Computed values

DFT-PBEsol run on pyrite LiO2, at 10 GPa finished: atomic volume = 8 Å³ per atom [experiment: LiO2 (Fm-3m) at ambient pressure: volume 8.59 Å³/atom (diffraction)]
DFT-PBEsol run on Ni2Ge (P63/mmc), +1.6% uniaxial strain along [11-20] finished: atomic volume = 11 Å³ per atom
DFT-PBEsol run on Pb4SSe2Te (P4mm) finished: atomic volume = 29 Å³ per atom
WC run on Co1 Cu1 S2 Y4 (#38), +3% biaxial strain in the (001) plane finished: atomic volume = 21 Å³ per atom
DFT-r2SCAN run on Al1 Co8 Ti3 (#156) (remark: doubtful) finished: atomic volume = 12 Å³ per atom
DFT (LDA) run on MoTiSe4 (Cmmm) finished: atomic volume = 21 Å³ per atom
r²SCAN+D3(BJ) run on Hf1 Te6 Ti2 (#162), +2.4% biaxial strain in the (0001) plane finished: atomic volume = 29 Å³ per atom
DFT-PBEsol run on Ge4 Se3 Sn1 Te2 (#107), +2% biaxial strain in the (110) plane finished: atomic volume = 26 Å³ per atom
PET-OMat-S (machine-learned potential) run on Cd1 Gd3 Mg2 (#65) finished: atomic volume = 28 Å³ per atom
BLYP run on Al1 Ir2 Nb1 (#225) finished: atomic volume = 16 Å³ per atom
DFT-PBEsol run on Ag1 Cd1 Cs1 S2 (#13) (remark: doubtful: it relaxed to a cell whose proportions differ from the given one's by over 8%) finished: atomic volume = 27 Å³ per atom
DFT-r2SCAN run on Al4 Ga3 In1 N2 Sb6 (#8) finished: atomic volume = 26 Å³ per atom
DFT-r2SCAN run on Ge2 Pd5 Sr1 (#71) finished: atomic volume = 18 Å³ per atom
DFT-PBEsol run on Ca1 Sb2 Sc1 (#139) finished: atomic volume = 27 Å³ per atom
DFT-r2SCAN run on CoPdO3 (R-3) finished: atomic volume = 10 Å³ per atom
BEEF-vdW run on Pd4Ni (R-3m), no spin finished: atomic volume = 15 Å³ per atom